Calculated properties

At the GGA-PBEsol level, Ag2K2SeTe in P4mm ((001)-plane biaxial strain: +2%) (remark: without LO-TO splitting) shows a highest zone-center phonon of 136 cm⁻¹. At the GGA-PBE level, fluorite-type PtAl2 in Fm-3m (-1% biaxial strain in the (001) plane) (remark: without LO-TO splitting) shows a highest zone-center phonon of 296 cm⁻¹. According to EAM (force field), AuNi7 in P4/mmm (remark: without LO-TO splitting) has a highest zone-center phonon of 288 cm⁻¹. According to PET-OMAD-S (machine-learned potential), Al3Ga3N5Sb in Cm (remark: without LO-TO splitting) has a highest zone-center phonon of 752 cm⁻¹. At the PET-OMat-S (machine-learned potential) level, an atomically thin sheet of antimony trisulfide (remark: without LO-TO splitting) shows a highest zone-center phonon of 279 cm⁻¹. According to MACE-MPA-0 (machine-learned potential), PbTaAsO6 in P312 (remark: without LO-TO splitting) has a highest zone-center phonon of 715 cm⁻¹. According to r²SCAN, AgNaO in F-43m (remark: doubtful; without LO-TO splitting) has a highest zone-center phonon of 222 cm⁻¹. According to GGA-PBEsol, GaIn2Sb3 in Imm2 (+3.6% strain along [100], no Poisson relaxation) (remark: without LO-TO splitting) has a highest zone-center phonon of 197 cm⁻¹. According to MACE-MPA-0 (machine-learned potential), CuPbTe2 in P4/mmm (remark: without LO-TO splitting) has a highest zone-center phonon of 120 cm⁻¹. According to PET-MAD-S 1.6 (machine-learned potential), TiW in P21/m (remark: without LO-TO splitting) has a highest zone-center phonon of 251 cm⁻¹. According to SevenNet-0 (machine-learned potential), BaHfO6SnSr in P4/nmm (remark: without LO-TO splitting) has a highest zone-center phonon of 793 cm⁻¹. At the GGA-PBEsol level, an atomically thin sheet of BiI6Sb (in-plane εxx = εyy = +1.6%) (remark: without LO-TO splitting) shows a highest zone-center phonon of 164 cm⁻¹. According to PET-OMat-S (machine-learned potential), F4FeIn2 in I4/mmm (remark: doubtful: it relaxed to a cell whose proportions differ from the given one's by over 8%; without LO-TO splitting) has a highest zone-center phonon of 374 cm⁻¹. At the PET-OMat-S (machine-learned potential) level, C3Nb2Ta2 in I4/mmm (remark: without LO-TO splitting) shows a highest zone-center phonon of 710 cm⁻¹. At the PET-OMat-S (machine-learned potential) level, PtAuZn2Ge2 in R3m (remark: without LO-TO splitting) shows a highest zone-center phonon of 166 cm⁻¹. As measured, unstrained WSe2 (P63/mmc) has a highest zone-centre phonon of 310 cm⁻¹ (resonant Raman scattering). According to GFN1-xTB (tight binding), 2H-WSe2 in P63/mmc (-3.6% uniaxial strain along [0001]) (remark: without LO-TO splitting) has a highest zone-center phonon of 314 cm⁻¹. According to PET-OMAD-S (machine-learned potential), PbMgS2 in I4/mcm (remark: without LO-TO splitting) has a highest zone-center phonon of 349 cm⁻¹. At the LAK level, Ga2PSb in P-4m2 ((001)-plane biaxial strain: +1.5%) (remark: doubtful: the result may have an error that comes from the set-up or the analysis; without LO-TO splitting) shows a highest zone-center phonon of 331 cm⁻¹. At the SevenNet-l3i5 (machine-learned potential) level, Mo2W in Fmmm ((001)-plane biaxial strain: +0.75%) (remark: without LO-TO splitting) shows a highest zone-center phonon of 217 cm⁻¹. According to PET-MAD-S 1.6 (machine-learned potential), As3Ga2In4Sb3 in Cm (remark: without LO-TO splitting) has a highest zone-center phonon of 227 cm⁻¹. At the MACE-MPA-0 (machine-learned potential) level, Ba2HfO4 in I4/mmm (4 GPa) (remark: without LO-TO splitting) shows a highest zone-center phonon of 537 cm⁻¹. According to PET-OMat-S (machine-learned potential), GaIn2P2Sb in Imm2 (remark: without LO-TO splitting) has a highest zone-center phonon of 329 cm⁻¹. At the GGA-PBEsol level, Au3Zn in Pm-3m (remark: without LO-TO splitting) shows a highest zone-center phonon of 153 cm⁻¹. At the GGA-PBEsol level, copper(I) selenide in R-3m (with the lattice vectors of Cu2S) (remark: without LO-TO splitting) shows a highest zone-center phonon of 325 cm⁻¹.